{"compound": "NbMo3C2N2", "space_group": "P3m1", "system": "+1.6% uniaxial strain along [11-20]", "method": "LDA", "calculated band gap [eV]": 0.00}
{"compound": "O6RuSnSr2", "space_group": "I4/m", "system": "+0.8% uniaxial deformation along [001]", "method": "PBEsol", "volume [Å³/atom]": 12.7}
{"compound": "Ir2Pd2GeSi", "space_group": "P3m1", "system": "+1% biaxial strain in the (10-10) plane", "method": "PBE", "volume [Å³/atom]": 15.3}
{"compound": "Ga2InP3", "space_group": "I-4m2", "system": "-3.6% uniaxial deformation along [100]", "method": "MACE-MPA-0 (machine-learned potential)", "volume [Å³/atom]": 22.4}
{"compound": "4H-CSi", "space_group": "P63mc", "method": "vdW-DF-C09", "energy relative to the R-3m structure [meV/atom]": -712.0}
{"compound": "CoFeLa2O6", "space_group": "C2/c", "method": "PBEsol", "volume [Å³/atom]": 11.1}
{"compound": "Sn3CGe2", "space_group": "P3m1", "method": "LDA", "volume [Å³/atom]": 23.0}
{"compound": "GeMnTe2", "space_group": "Pmmm", "method": "HSE06", "remark": "doubtful: the gap is so narrow that the bands may be crossed or inverted", "calculated band gap [eV]": 0.13}
{"compound": "C2GeSi", "space_group": "P-6m2", "system": "-1% uniaxial deformation along [0001]", "method": "PBEsol+D3(BJ)-ATM", "lowest optical phonon at the zone centre (negative if imaginary) [cm⁻¹]": 53.14, "mean electronic relative permittivity": 10.12, "long-wavelength refractive index (mean over directions)": 3.182}
{"compound": "alpha-Sn", "space_group": "Fd-3m", "method": "PBEsol", "bulk modulus [GPa]": 42, "observed": "bulk modulus = 43 GPa (diamond cubic (alpha))"}
{"compound": "Cu6MgZn", "space_group": "P4/mmm", "method": "r²SCAN", "energy of formation [eV/atom]": -0.05}
{"compound": "Ge5N8Si", "space_group": "I-4", "system": "biaxial ε∥ = +2.4%, (001) plane", "method": "PBE", "calculated smallest direct gap [eV]": 2.048}
{"compound": "HgSe2Te2Zn3", "space_group": "P3m1", "method": "PBEsol+D3(BJ)", "calculated band gap [eV]": 0.00}
{"compound": "CN2Nb2W", "space_group": "Pm", "method": "SevenNet-l3i5 (machine-learned potential)", "lowest optical phonon at the zone centre (negative if imaginary) [cm⁻¹]": 69.00}
{"compound": "Ag5CuSn2", "space_group": "Pm", "system": "biaxial ε∥ = +2.4%, (001) plane", "method": "PBEsol", "volume [Å³/atom]": 17.8}
{"compound": "BGaP2", "space_group": "R3m", "system": "biaxial ε∥ = +1.6%, (0001) plane", "method": "PBE", "remark": "without LO-TO splitting", "top optical phonon [cm-1]": 710}